rev-vdW-DF2 run on tetragonal niobium arsenide (NbAs) (space group I4₁md, No. 109), keeping the NbP lattice finished: bulk modulus = 250 GPa; vs measured: NbAs (tetragonal, I41md): bulk modulus = 180 GPa (high-pressure XRD)
r2SCAN run on orthorhombic PtTaGe (space group Pnma, No. 62) finished: Debye temperature Θ_D from the average sound velocity = 198.1 K
HSE06 run on rhombohedral Cd₆BeSe₇ (space group R3, No. 146) finished: electron band mass = 0.13 m_0
HSE06 run on rhombohedral La₂MgSiO₆ (space group R-3, No. 148) finished: ΔH_f = -3.33 eV per atom